{"compound": "MgCd3S4", "space_group": "R3m", "system": "-4.5% biaxial strain in the (10-10) plane, other dimensions held", "method": "HISS", "calculated band-gap energy [eV]": 3.10}
{"compound": "CuAgHgSnSe2Te2", "space_group": "C2", "method": "HISS+SOC", "remark": "doubtful", "calculated band-gap energy [eV]": 0.42}
{"compound": "Be4SiC3N8", "space_group": "C2", "method": "DD-RSH-CAM", "calculated band-gap energy [eV]": 6.00}
{"compound": "PdBaTe", "space_group": "F-43m", "method": "HSE06", "calculated band-gap energy [eV]": 1.46}
{"compound": "wurtzite-derived Mg2SbN3", "space_group": "Cmc21", "method": "M08-SO", "calculated band-gap energy [eV]": 5.04}
{"compound": "BeK2Rb2P2", "space_group": "R-3m", "method": "PBEsol", "calculated band-gap energy [eV]": 0.98}
{"compound": "AgAuSr", "space_group": "P-1", "method": "mBEEF", "calculated band-gap energy [eV]": 0.00}
{"compound": "rutile titanium dioxide", "system": "at 2.5 GPa", "method": "PBEsol", "calculated band-gap energy [eV]": 1.88, "lab value": "TiO2 (rutile, P42/mnm) at ambient pressure: band gap 3.0 eV (direct)"}
{"compound": "AlGa3N4", "space_group": "I-42m", "system": "-1.5% uniaxial strain along [001]", "method": "HSE06", "calculated band-gap energy [eV]": 3.64, "lab value": "Al0.25Ga0.75N (alloy, amorphous): optical gap 4.1 eV (film, from transmission cutoff near 300 nm, UV-visible transmission)"}
{"compound": "TlSbCl6", "space_group": "C2/m", "method": "PBEsol", "calculated band-gap energy [eV]": 1.87}
{"compound": "MoWSe4", "space_group": "R3m", "method": "DD-RSH-CAM", "calculated band-gap energy [eV]": 1.43, "lab value": "Mo0.5W0.5Se2 (monolayer, P63/mmc): optical gap 1.63 eV (monolayer, 12 K, photoluminescence)"}
{"compound": "V2Ru3Zn", "space_group": "P4/mmm", "method": "rev-vdW-DF2", "calculated band-gap energy [eV]": 0.00}
{"compound": "CdCu2SiS4", "space_group": "Pc", "method": "HSE12s", "calculated band-gap energy [eV]": 2.83, "lab value": "CdCu2SiS4 (orthorhombic, Pmn21): band gap 2.45 eV"}
{"compound": "Mg2PbGeBi4", "space_group": "I-4", "method": "SCAN+rVV10", "calculated band-gap energy [eV]": 0.00}
{"compound": "SnZrYC", "space_group": "P63mc", "method": "SOGGA", "calculated band-gap energy [eV]": 0.00}
{"compound": "Al6RhGe2", "space_group": "P-62m", "method": "OFR2", "calculated band-gap energy [eV]": 0.00}
{"compound": "AlSc2Ga2N5", "space_group": "R3m", "system": "at 12 GPa", "method": "evGW0@r2SCAN", "calculated band-gap energy [eV]": 1.89}
{"compound": "epsilon-indium monoselenide", "system": "+2.4% biaxial strain in the (0001) plane, other dimensions held", "method": "HSE06+D3(BJ)", "calculated band-gap energy [eV]": 0.79, "lab value": "unstrained InSe (P-6m2): band gap 1.31 eV (4 K, near-band-edge photoluminescence peak)"}
{"compound": "SnSr4Te5", "space_group": "R-3m", "method": "r²SCAN", "calculated band-gap energy [eV]": 1.77}
{"compound": "SnIrZrLi", "space_group": "F-43m", "method": "TM", "calculated band-gap energy [eV]": 1.59}
{"compound": "RaP2O6", "space_group": "P-31m", "method": "revPBE0", "calculated band-gap energy [eV]": 6.91}
{"compound": "MoZn3O6", "space_group": "R3", "system": "-1% biaxial strain in the (0001) plane", "method": "PBEsol", "calculated band-gap energy [eV]": 1.78}
{"compound": "GaInCu2SeTe3", "space_group": "P1", "system": "at 6 GPa", "method": "rVV10", "calculated band-gap energy [eV]": 0.32}
{"compound": "HfZrMoGa", "space_group": "P4mm", "method": "PBEsol+DMFT", "calculated band-gap energy [eV]": 0.00}